First-principles data

Crystal & Space group & Theory & Volume per atom [A^3/atom] & expt. \\
\hline
Cs₂AgFeBr₆ & Fm3̄m & hybrid DFT (HSE06) & 32.5 & - \\
FeOCl & Pmm2 & r2SCAN+U & 18.9 & FeOCl (Pmmn): volume 16.47 Å³/atom (diffraction) \\
GdCo₅ & P6/mmm & DFT (r2SCAN) & 13.9 & volume 14.12 Å³/atom (diffraction) \\
EuAu₂Al₂ & I4/mmm & DFT (r2SCAN) & 21.0 & - \\
ordered K₁.₅Na₀.₅O & P4₂/mcm & hybrid DFT (HSE06) & 19.8 & - \\
CsRbCl & P4/nmm & r2SCAN+rVV10 & 56.1 & - \\
Ti4Nb13 & I4/m & DFT (PBEsol) & 17.3 & - \\
CaMg₂AsP & P3m1 & r2SCAN+rVV10 & 22.2 & - \\
KCaPt₄Si₂ & P4/mmm & DFT (r2SCAN) & 22.4 & - \\
ZnCrO₃ & P1̄ & r2SCAN+rVV10 & 9.8 & - \\
Hg₂CoPt₃Se₆ & P3̄m1 & DFT (r2SCAN) & 20.7 & - \\
double perovskite Sr₂CaReO₆ & - & DFT (r2SCAN) & 13.8 & - \\